Simulation summary

[LAK] B1 aluminum nitride, P = 10 GPa: bulk elastic modulus = 320 GPa [measured: AlN (Fm-3m) at ambient pressure: bulk modulus 295 GPa (powder, diamond anvil cell equation of state)]
[GW (G₀W₀@PBE)] ordered AlP0.5As0.5 (space group R3m), ε_biax = +1% in the (0001) plane, all other strains zero: theoretical VBM–CBM gap = 2.12 eV
[PET-OMat-S (machine-learned potential)] Co2 Cu1 (space group P-3m1): wavenumber of the lowest-lying optical phonon at the Brillouin zone centre (negative if imaginary) = 103.6 cm^-1
[PBE+D3(BJ)] Cl1 In1 Li1 P1 (space group R3m): theoretical smallest valence-to-conduction band gap at the same k-point = 1.502 eV
[PBE+D3(BJ)] ordered Mo0.5W0.5Se2 (space group P-3m1), +2.4% axial strain in the [11-20] direction: atomic volume = 20.1 Å^3/atom
[CHGNet 0.3.0 (machine-learned potential)] B-Nb2O5 (space group C2/c), +2% uniaxial strain along [010]: total energy per atom referenced to zero strain = 1.555 meV atom⁻¹, σ_uniaxial (tensile > 0) = 1.862 GPa
[r²SCAN+rVV10] AuCu3-type LuPd3 (remark: doubtful): DOS within ~0.2 eV of E_F = 0.512 states/eV per atom
[MACE-MPA-0 (machine-learned potential)] La2CrNiO6 (space group Fm-3m): wavenumber of the lowest-lying optical phonon at the Brillouin zone centre (negative if imaginary) = -218.2 cm^-1